First-principles data

1. chalcopyrite AgGaSe2 (I-42d), Re substituting for Ga, 1 in 8: HSE06 calculated widest gap near the Fermi level 0.617 eV, calculated gap between filled and empty levels 0.597 eV [experimental value: undoped AgGaSe2 (I-42d): band gap = 1.7 eV (optical absorption edge)]
2. Cd3Hg3S5Te (Cm), neutral Te-on-S antisite defect (site 3 of 3), supercell of 36 atoms: HSE06 calculated widest gap near the Fermi level 1.127 eV, calculated gap between filled and empty levels 1.127 eV
3. MgAgP (F-43m), neutral P-on-Mg antisite, 24-atom cell: r²SCAN0 calculated widest gap near the Fermi level 0.532 eV, calculated gap between filled and empty levels 0.000 eV
4. wurtzite-stannite Cu2CdGeS4 (Pmn21): WC calculated widest gap near the Fermi level 0.403 eV, calculated gap between filled and empty levels 0.403 eV [experimental value: band gap = 2.05 eV (orthorhombic wurtzite-like, quoted from earlier experiment)]
5. Cd6SSe2Te3 (P-4m2): N12-SX calculated widest gap near the Fermi level 1.348 eV, calculated gap between filled and empty levels 1.348 eV
6. pyrite-type SiN2: LDA calculated widest gap near the Fermi level 5.257 eV, calculated gap between filled and empty levels 5.257 eV
7. LaBiO4 (P21/c), Ge substituting for Bi, 1 in 4: r²SCANh (remark: doubtful) calculated widest gap near the Fermi level 1.961 eV
8. Cd5SSe4 (Cm), Ga at the Cd position (site 1 of 5), 1 in every 15 substituted: HSE06 calculated widest gap near the Fermi level 1.383 eV, calculated gap between filled and empty levels 0.000 eV
9. InGaAlP3 (Pm): HSE06 calculated widest gap near the Fermi level 2.172 eV, calculated gap between filled and empty levels 2.172 eV
10. ZrBr2I2 (C2/c), neutral Br interstitial, supercell of 30 atoms: M11 (remark: doubtful) calculated widest gap near the Fermi level 5.364 eV
11. CsKCl2F2 (I4mm), neutral Cl vacancy (5-fold site), supercell of 30 atoms: HSE06 (remark: doubtful) calculated widest gap near the Fermi level 3.047 eV
12. chalcopyrite-type CuPN2: r²SCAN0 calculated widest gap near the Fermi level 4.359 eV, calculated gap between filled and empty levels 4.359 eV
13. AgPbSeF (P4/nmm): HISS calculated widest gap near the Fermi level 2.241 eV, calculated gap between filled and empty levels 2.241 eV
14. NaVO2F2 (P21): LDA+U calculated widest gap near the Fermi level 2.821 eV, calculated gap between filled and empty levels 2.821 eV
15. Cd2SnSiO6 (R3), neutral O vacancy (next to 1 Si), supercell of 40 atoms: PBE0 calculated widest gap near the Fermi level 2.913 eV, calculated gap between filled and empty levels 2.913 eV
16. CsPS3 (Immm): LDA calculated widest gap near the Fermi level 1.825 eV, calculated gap between filled and empty levels 1.825 eV
17. Y2Sc2GaN5 (R3m): HSE06 calculated widest gap near the Fermi level 1.340 eV, calculated gap between filled and empty levels 1.340 eV
18. cubic perovskite SrTiO3, Zr at the Sr position, doped with 25% zirconium: HSE06 (remark: doubtful: the cells may differ in a second way, such as a distortion that only some of them made, so their differences needn't come from the stated change) calculated widest gap near the Fermi level 2.859 eV, calculated gap between filled and empty levels 0.304 eV, net spin moment of the cell 2 μB, largest spin moment on one atom 0.605 μB [experimental value: undoped SrTiO3 (Pm-3m): band gap = 3.2 eV (298 K)]
19. P (Amm2), neutral vacancy (site 4 of 4), supercell of 24 atoms: HSE12 (remark: doubtful) calculated widest gap near the Fermi level 0.826 eV [experimental value: undoped P (black phosphorus): band gap = 0.3 eV (multilayer)]
20. Ag2CdO4 (C2/c): HSE06 calculated widest gap near the Fermi level 2.217 eV, calculated gap between filled and empty levels 2.217 eV
21. AgBC4N4 (P-43m), Pt substituting for Ag, 1 in 4: HSEsol (remark: doubtful) calculated widest gap near the Fermi level 2.834 eV
22. Mg2Cd3HgTe6 (P-4m2): PBEsol calculated widest gap near the Fermi level 0.772 eV, calculated gap between filled and empty levels 0.772 eV
23. zeta-Nb2O5, vanadium at the Nb position, doped with 8.33% vanadium: DD-r²SCANH calculated widest gap near the Fermi level 4.202 eV, calculated gap between filled and empty levels 4.202 eV [experimental value: undoped Nb2O5 (amorphous): band gap = 3.4 eV]
24. MgGeP2 (I-42d), Te at the P position, 1 in every 16 substituted: PBEsol calculated widest gap near the Fermi level 0.950 eV, calculated gap between filled and empty levels 0.000 eV [experimental value: undoped MgGeP2 (sphalerite, F-43m): band gap = 2.0 eV]
25. Ga5AlP2As4 (P3m1): r²SCAN+D3(BJ)-ATM calculated widest gap near the Fermi level 1.160 eV, calculated gap between filled and empty levels 1.160 eV
26. MgZnGa4O8 (R3m), neutral O vacancy (next to 4 Ga), supercell of 28 atoms: HSE06 calculated widest gap near the Fermi level 1.626 eV, calculated gap between filled and empty levels 1.626 eV [experimental value: undoped Zn0.5Mg0.5Ga2O4 (alloy, spinel, Fd-3m): band gap = 4.75 eV (single crystal)]
27. Cu2TeSe3 (Cc), S substituting for Se (site 2 of 3), 1 in 18: HSE06 calculated widest gap near the Fermi level 1.425 eV, calculated gap between filled and empty levels 1.425 eV
28. Li3HTeO4 (P21/m), neutral O vacancy (next to 1 H), supercell of 36 atoms: mBEEF calculated widest gap near the Fermi level 3.906 eV, calculated gap between filled and empty levels 3.906 eV
29. double perovskite Sr2AlTaO6 (Fm-3m), Sb substituting for Al, 1 in 4: SG4 calculated widest gap near the Fermi level 1.768 eV, calculated gap between filled and empty levels 1.768 eV
30. RbCl (R3m), Se at the Cl position (site 2 of 2), 1 in every 14 substituted: r²SCAN calculated widest gap near the Fermi level 3.003 eV, calculated gap between filled and empty levels 0.917 eV [experimental value: undoped RbCl (NaCl type, Fm-3m): band gap = 8.2 eV]
31. Cd2SeTe (Pmm2): r²SCAN calculated widest gap near the Fermi level 0.931 eV, calculated gap between filled and empty levels 0.931 eV
32. BaGa2O4 (Ama2), neutral Ba vacancy, 42-atom cell: DD-r²SCANH (remark: doubtful) calculated widest gap near the Fermi level 4.128 eV